First-principles data

We ran HSE06 hybrid DFT on MgNiTi$_2$O$_6$ (magnesium nickel titanium oxide) (R3, no. 146) (P = 7.5 GPa) and found that its calculated VBM–CBM gap is 4.20 eV. We ran DFT (PBE) on ReFeAs (rhenium iron arsenide) (P$\bar{6}$2m, no. 189) (P = 5 GPa) and found that its relative volume variation is -1.906 %. We ran GFN1-xTB (tight binding) on NbW2MoS8 (Imm2) (-4.5% uniaxial strain along [001]) (remark: doubtful: the average over energy may be far from the value at the Fermi level itself, and can even change the other way) and found that its density of states within about 0.4 eV of the Fermi energy is 0.362 states/eV per atom. We ran r2SCAN meta-GGA on Fe$_3$CoB$_4$ (iron cobalt boride) (Pm, no. 6) (uniaxial [001] strain of +2%) and found that its cell volume per atom is 8.0 Å³/atom. We ran DFT (PBE) on Ag$_2$MgSiS$_4$ (Pmn2$_1$, no. 31) and found that its harmonic mean of the directional hole effective masses is 1.065 m_e, its G$_{Hill}$ is 17.46 GPa, its E$_{VRH}$ is 47.35 GPa, its ν (Hill average) is 0.356 and its longitudinal wave velocity of the polycrystalline aggregate is 4.582 km s⁻¹. When CoNi2Si6 (I4/mmm) is calculated with LDA (VWN), the calculated VBM–CBM gap is 0.00 eV. When Al$_2$GaBN$_4$ (Cm, no. 8) is calculated with DFT (PBE), the electron effective mass is 0.35 m_e. We ran DFT (PBEsol) on β-cristobalite-like carbon dioxide (remark: without LO-TO splitting) and found that its highest optical phonon frequency at Γ is 1089 cm-1. Experiment gives CO2 (alpha-CO2 (cubic), Pa-3) a highest zone-centre phonon of 2344 cm⁻¹ (film, 65 K, infrared transmission spectroscopy). We ran GLLB-SC on Zn$_4$SSe$_2$Te (C2, no. 5) and found that its calculated VBM–CBM gap is 2.08 eV. When intermetallic Ag$_3$In$_4$ (I4/mmm, no. 139) (biaxially strained by -3% in the (001) plane) is calculated with DFT-LDA, the length of lattice vector a is 2.987 Å, the c-axis lattice parameter is 30.36 Å, the ρ is 9.601 g/cm3, the mean distance to the closest neighbouring atom is 2.968 Å, the smallest first-neighbour distance of silver is 2.959 Å and the longest Ag–neighbour distance in the first coordination sphere is 2.990 Å. When TaVC$_2$ (tantalum vanadium carbide) (P$\bar{6}$m2, no. 187) is calculated with PET-OMAD-S (machine-learned potential), the lowest zone-center optical phonon frequency (negative if imaginary) is 180.7 cm-1. When ordered Mg$_{0.5}$Cd$_{0.5}$Se (P6$_3$mc, no. 186) is calculated with DFT-LDA, the cell volume per atom is 26.7 Å³/atom.